DFT results

CdMg4S5 [Cm], neutral point defect V_S (site 4 of 5), 30-atom host supercell / SCAN / calculated widest gap near the Fermi level 2.704 eV / calculated gap between filled and empty levels 2.704 eV
zincblende InN(110), 3.5 Å thick layer / PET-MAD-S 1.6 (machine-learned potential) / surface energy 1.27 J/m2
TaSiC2(11-20) [R3m], 8.0 Å thick layer / PBE / surface energy 1.82 J/m2
rocksalt TiN(001), 4.2 Å thick layer / PBE / work function 2.59 eV; vs lab value: TiN (Fm-3m): work function 3.75 eV
Th3B2C3 [P2/m], (110) surface, 13.0 Å film / r²SCAN / work function 2.64 eV
Al8As7Sb [Pm], neutral H interstitial, 32-atom cell / r²SCAN / largest shift of a host atom 0.405 Å
willemite-II Si3N4, neutral point defect V_Si, nitrogen-rich, 28 atoms/cell / PBE+D3(BJ) (remark: doubtful: it includes the strain energy of another functional's geometry) / formation energy 7.94 eV
Pt3PdSi4 [Pm], neutral point defect V_Si (site 1 of 4), 32-atom host supercell / PBE / density of states within about 0.4 eV of the Fermi level 0.240 states/eV per atom
Sc2S3 [C2/m], (010) surface, 5.5 Å film / PBEsol / surface energy 0.66 J/m2
zincblende TaC(110), 3.4 Å thick layer / revPBE (remark: doubtful: it includes the strain energy of another functional's geometry) / surface energy 2.21 J/m2; vs lab value: TaC (phase not stated): mean surface energy 1.29 J/m² (1373 K)
ZrSiC2(11-20) [R3m], 8.2 Å thick layer / optB88-vdW / ionization energy 3.67 eV
Hf5TiN6 [P-3m1] / PBE / lattice constant a 3.190 Å / lattice constant c 15.56 Å
6H-SiC [P63mc], N substituting for C (site 2 of 3), 5.56% N / r²SCAN / calculated widest gap near the Fermi level 2.115 eV / calculated gap between filled and empty levels 0.000 eV; vs lab value: undoped SiC (6H, P63mc): band gap 3.02 eV
InGa2P3 [P3m1], Zn substituting for Ga (site 1 of 2), 1 in 8 / r2SCAN+D3(BJ) (remark: doubtful: it includes the strain energy of another functional's geometry) / substitution energy 0.98 eV
GeC5(11-20) [P3m1], 8.3 Å thick layer / r²SCAN / electron affinity 4.41 eV
rhombohedral B4C, point defect Ga_C (2-fold site), 1 of 12 replaced / LDA (remark: doubtful) / net spin moment of the cell 0.029 μB / largest spin moment on one atom 0.006 μB
TaZrS4 [P2/m] / LDA / density of states within about 0.4 eV of the Fermi level 0.381 states/eV per atom
CoAl(100) [Pmmn], 5.4 Å thick layer / PBE / mean distance to the nearest neighbour 2.349 Å / distance between the film's outermost nuclei 4.319 Å / shortest distance between two atoms 2.238 Å
Ba3Cd2As4 [C2/m] / PBE / volume 30.6 Å³/atom; vs lab value: volume 29.56 Å³/atom (296 K, diffraction)
CSi3(11-20) [P3m1], 6.7 Å thick layer / r²SCAN / electron affinity 4.49 eV
TaMoS2Se2 [Pm] / PBE+D3(BJ) / density of states within about 0.2 eV of the Fermi level 0.536 states/eV per atom
CsKPO3F [Pnma] / SevenNet-0 (machine-learned potential) / shear modulus (Hill average) 9.03 GPa / Young's modulus (Hill average) 23.70 GPa / highest zone-centre vibration of the computed cell 1110 cm⁻¹ / energy of mixing from K2PO3F and Cs2PO3F in the Pnma structure 10.65 meV/atom / Poisson's ratio (Hill average) 0.312 / longitudinal speed of sound in a polycrystal 3.169 km/s
rutile GeO2 [P42/mnm], neutral Ge vacancy, 24-atom cell, Ge-rich / WC (remark: doubtful: it includes the strain energy of another functional's geometry) / formation energy 11.03 eV
Cd2AsCl(11-20) [R3m], 4.4 Å thick layer / PBE+D3(BJ) (remark: doubtful: it includes the strain energy of another functional's geometry) / surface energy 0.25 J/m2
HfNi2Si2(100) [I4/mmm], 3.7 Å thick layer / MACE-MPA-0 (machine-learned potential) / surface energy 2.05 J/m2
SiGe [P3m1], B substituting for Si (site 5 of 6), 16.7% B / PBEsol / lattice constant a 3.844 Å / lattice constant c 18.84 Å / mean distance from the doped site to its 4 nearest neighbours 2.197 Å / change in volume per atom -6.336 %
Ga2Al2GeO8 [C2/m] / r²SCAN / formation energy -2.50 eV/atom
L12-ordered CoPd3 / r2SCAN+rVV10 / density of states within about 0.2 eV of the Fermi level 1.547 states/eV per atom / spin polarisation near the Fermi level -80.42 % / largest spin moment on one atom 2.269 μB; vs lab value: CoPd3 (phase not stated): ordered moment 2 μB (for Co, neutron diffraction)
AlBiFe2O6 [R3] / PBEsol / lattice constant a 5.198 Å / lattice constant c 13.86 Å
TaGa2Ag [Fmmm] / LDA / density of states within about 0.4 eV of the Fermi level 0.848 states/eV per atom
CoNiSi4 [P4/mmm], Cu substituting for Ni, 1 in 4 / PBE / lattice constant a 3.824 Å / lattice constant c 5.397 Å / mean distance from the doped site to its 8 nearest neighbours 2.399 Å / change in volume per atom 1.217 %
In3Se2S [Cm] / PET-OMat-S+D3(BJ) (machine-learned potential) / bulk modulus 28 GPa